At the G0W0 from r²SCAN level, the strontium gold silicide Sr2AuSi3 (Fmmm, #69) (start: r²SCAN) shows a quasiparticle renormalization factor Z at EF from G₀W₀ on top of r²SCAN of 0.70, a reduction in band dispersion at EF by G₀W₀ corrections to r²SCAN of -4 % and an occupied quasiparticle bandwidth from one-shot GW on r2SCAN of 8.17 eV.

According to r²SCAN+rVV10, TiO(SeO3) (P2_1/c, #14) has a mass density of 3.99 g cm⁻³ and a cohesive energy of 5.19 eV per atom.

At the r²SCAN+rVV10 level, ordered GeTe0.75S0.25 (R-3m, #166) (temperature: 300) shows a lattice thermal conductivity along the c axis at 300 K (BTE, r2SCAN) of 0.59 W/m·K.

According to r²SCAN's bands with HSE06's correction to the gap (with spin-orbit coupling), delafossite AgAlO2 (R-3m, #166) (temperature: 300, carriers: electrons, doping: 19) has a calculated band-gap energy (incl. SOC) of 2.83 eV. In the lab, AgAlO2 (R-3m) shows an optical gap of 3.6 eV (powder, diffuse reflectance).

According to r²SCAN+U, CdNpO4 (Cmmm) (temperature: 300) (remark: without scattering by spins) has a largest eigenvalue of κ_lat (r2SCAN+U, phonon BTE, T = 300 K) of 13.66 W/m·K, an average κL at 300 K without isotope scattering (r2SCAN+U, phonon BTE) of 9.22 W/m·K, an a-axis lattice thermal conductivity κ_lat at 300 K (r2SCAN+U, phonon BTE) of 5.93 W/m·K, a lattice thermal conductivity along the b axis at 300 K (BTE, r2SCAN+U) of 7.93 W/m·K and a κph ∥ c (300 K, BTE, r2SCAN with Hubbard U) of 13.66 W/m·K.

At the r²SCAN level, the potassium uranium sulfide KUS3 (P6_3/mmc, #194) shows a cell volume per atom of 30.0 Å³/atom.

At the r²SCAN level, Pb4Cu2Se3S2 (P-3m1, #164) shows a cell volume per atom of 24.6 Å³/atom.

At the r²SCAN level, the lanthanum titanium vanadium oxide La12TiV13O42 (P1, #1) shows a calculated VBM–CBM gap of 0.26 eV.

At the HSE06 level, the barium gallium aluminum oxide BaGaAlO4 (P2_1, #4) shows a calculated VBM–CBM gap of 5.44 eV.

At the r²SCAN level, In6Ga intermetallic (P2_1/c, #14) shows a shear modulus of 8 GPa and a Young modulus of 22 GPa.

At the r²SCAN+U+rVV10 level, Cr3VO6 (R32) shows a heat of formation of -2.42 eV per atom.

At the r²SCAN level, the hafnium rhodium platinum boride Hf2Rh5PtB (P4/mmm, #123) shows a shear modulus of 111 GPa and a Young modulus of 290 GPa.

At the r²SCAN level, the calcium scandium ruthenium hydride CaScRuH6 (F-43m, #216) shows a shear modulus of 36 GPa and a Young modulus of 93 GPa.

According to r²SCAN+DMFT at 600 K with no U on the anions, paramagnetic, at long wavelengths, α-VO(SO4) (P4/n, #85) has a static electronic refractive index (DFT+DMFT) of 1.94. In the lab, VO(SO4) (phase not stated) shows a refractive index of 1.845 (at 589 nm, greatest principal value).

According to r²SCAN, brownmillerite Sr2ScGaO5 has a magnetization M of 0.00 Bohr magnetons per atom.

According to HSE06 with independent particles, CaBeAsP (P2_1/m, #11) (wavelength: 248) has an α at 248 nm based on the HSE06 electronic structure of 119.03 per μm and an electronic dielectric constant ε∞ (HSE06, IPA) of 9.42.

At the HSE06 level, Na4Tl4Al6Si6O24BrF (P2, #3) shows a calculated VBM–CBM gap of 4.66 eV.

According to r²SCAN, Cu2CdGeSeS3 (Cm, #8) has a magnetization M of 0.00 Bohr magnetons per atom.

At the r²SCAN level, Sc7Ge2N10 (P-3m1) shows a bulk modulus of 141 GPa.

According to r²SCAN, BaSr3In6Ga2Ge15 (R3, #146) has a shear modulus of 26 GPa and a Young modulus of 66 GPa.

According to the Boltzmann equation for a metal (r²SCAN, scaled by Ziman's formula, with PBEsol's spin-orbit correction), the scandium bismuth antimonide Sc3BiSb2 (Immm, #71) (spin-orbit: if heavy) has a phonon-limited resistivity at 77 K from the Ziman formula (r2SCAN, including any spin-orbit correction) of 2.99 uOhm cm.

At the r²SCAN, Reuss's bound at 300 K level, ordered Ba0.5Ca0.5LaOF3 (Pmma, #51) shows a Reuss bulk modulus KR at 300 K (r2SCAN) of 84.7 GPa.

At the r²SCAN level, the copper niobium oxide CuNb3O8 (Ibam, #72) shows a magnetization M of 0.00 Bohr magnetons per atom.

At the r²SCAN+rVV10 level, the thallium copper tantalum telluride TlCu2TaTe4 (C2, #5) shows a mass density of 7.12 g cm⁻³ and a cohesive energy of 3.91 eV per atom.